Simulation summary

crystal & symmetry & theory & lattice constant a [Å] & lattice constant c [Å] & lab value \\
\hline
Pb$_2$MnO$_4$ & P-42$_1$c, No. 114 & MS2 & 12.792 & 5.119 & a = 12.773, c = 5.142 Å (diffraction) \\